Computed values

Q: What does DFT (LDA) give for rock-salt RbI?
A: The ν (Hill average) is 0.314, the longitudinal sound velocity v_l (polycrystalline) is 2.421 km s⁻¹, the S-wave velocity of the polycrystalline material is 1.261 km s⁻¹ and the θ_D from the mean sound velocity is 118.1 K.
In the lab, it shows a Poisson's ratio of 0.298 (rock salt, 300 K, Hill average of measured single-crystal constants, ultrasonic pulse), a longitudinal speed of sound of 2.24 km/s (B1, polycrystal), a transverse speed of sound of 1.2 km/s (at 298 K) and a Debye temperature of 103 K.